Task: estimate the HSE06 result for Mg2VO4 (#12).
Answer: calculated band gap 3.2 eV

Q: What does PET-MAD-S 1.6 (machine-learned potential) give for Y2PTe (#166)?
A: The energy of formation is -1.8 eV/atom.

Task: estimate the PBEsol result for Au2In (Cmcm).
Answer: lowest optical phonon at the zone centre (negative if imaginary) -32.20 cm⁻¹

Task: estimate the SCAN result for ordered AlAs0.5Sb0.5 (#115).
Answer: transverse speed of sound in a polycrystal 3.065 km/s and elastic Debye temperature 342.3 K

Q: What does PBEsol give for NaZn2AlS4 (I-42m)?
A: The lowest optical phonon at the zone centre (negative if imaginary) is 85.28 cm⁻¹, the mean electronic relative permittivity is 5.115, the long-wavelength refractive index (mean over directions) is 2.262 and the birefringence (extraordinary less ordinary index) is -0.029.

Q: What does PBEsol give for La2YCu3O6 (#12)?
A: The energy of formation is -2.4 eV/atom.

Q: What does vdW-DF-cx give for Ca4GeS5 (I4)?
A: The hole mass (harmonic mean over directions) is 0.519 m_e.

Task: estimate the PBEsol result for Ga2SbTeSe3 (#8).
Answer: energy of formation -0.3 eV/atom

Task: estimate the r2SCAN result for W3Zn2CdIn6 (Fmmm) (on the lattice of W3Zn2CdAl6).
Answer: density of states within about 0.4 eV of the Fermi level 0.131 states/eV per atom

Task: estimate the PBEsol result for VGa (#63) (-0.75% (001) biaxial strain).
Answer: volume 14 Å³/atom

Q: What does HSE06 give for cubic dimagnesium germanide?
A: The calculated band gap is 0.5 eV.
When it is measured, the band gap is 0.54 eV (antifluorite, 298 K, indirect).

Q: What does PBEsol give for MgZn3S2Te2 (#160)?
A: The calculated smallest direct gap is 0.377 eV.

Task: estimate the OFR2 result for MgYAgAu (#139).
Answer: density of states within about 0.4 eV of the Fermi level 0.532 states/eV per atom and energy of mixing from MgYAu2 and MgYAg2 in the P4/mmm structure -9.483 meV/atom

Task: estimate the r2SCAN result for wulfenite (lead molybdenum oxide) (#88).
Answer: calculated band gap 3.0 eV

Task: estimate the PBEsol result for BeCd2Te3 (#36).
Answer: lowest optical phonon at the zone centre (negative if imaginary) 34.41 cm⁻¹, mean lattice thermal conductivity at 300 K 4.749 W/(m K) and mean lattice thermal conductivity at 300 K with a single isotope of each element 4.846 W/(m K)

Task: estimate the MACE-MPA-0 (machine-learned potential) result for LiAgTa2O6 (#146).
Answer: volume 12 Å³/atom

Task: estimate the HSE06 result for NbWVC3 (Amm2).
Answer: calculated band gap 0.0 eV

Task: estimate the PBEsol result for MoPt2-type WPt2 (under an applied pressure of 4 GPa).
Answer: density of states within about 0.2 eV of the Fermi level 0.540 states/eV per atom and mean Fermi velocity 5.790 10⁵ m/s

Task: estimate the LDA result for Ta4Mo3 (#139).
Answer: density of states within about 0.2 eV of the Fermi level 0.751 states/eV per atom

Q: What does OFR2 give for ZrRhNiCu (Pmmm)?
A: The energy of formation is -0.5 eV/atom.

Q: What does PET-OMAD-S (machine-learned potential) give for Cd4ZnSeTe4 (#119)?
A: The lowest optical phonon at the zone centre (negative if imaginary) is 30.09 cm⁻¹.

Q: What does r2SCAN give for magnesium zirconium trioxide (#167)?
A: The lowest optical phonon at the zone centre (negative if imaginary) is -202.8 cm⁻¹, the mean electronic relative permittivity is 4.079, the long-wavelength refractive index (mean over directions) is 2.020 and the birefringence (extraordinary less ordinary index) is 0.028.

Q: What does HSE06 give for SrCaNCl (#160)?
A: The calculated smallest direct gap is 3.194 eV.

Q: What does r2SCAN+rVV10+SOC give for tetrafluorogermane (#217) (under an applied pressure of 4 GPa)?
A: The volume is 13 Å³/atom.
When GeF4 (I-43m) at ambient pressure is measured, the volume is 16.50 Å³/atom (diffraction).